As measured, TaNi3 (Pmmn) has a volume of 12.22 Å³/atom (diffraction). Calculations on TaNi₃ (space group Pm-3n) with MS1 yield a volume of 12.1 Å³ per atom.
Calculations on Mg₂ZnSi (space group Amm2) with r²SCAN yield a volume of 18.7 Å³ per atom.
Calculations on Sr₄SeSBr₄ (space group C2/m) with vdW-DF3-opt2 yield a volume of 32.9 Å³ per atom.
Measurements on unstrained ZnO (P63mc) find a volume of 11.90 Å³/atom (298 K, diffraction). With r²SCAN, we obtain for B1 zinc(II) oxide ([001] axis strained uniaxially by +1%) a volume of 9.7 Å³ per atom.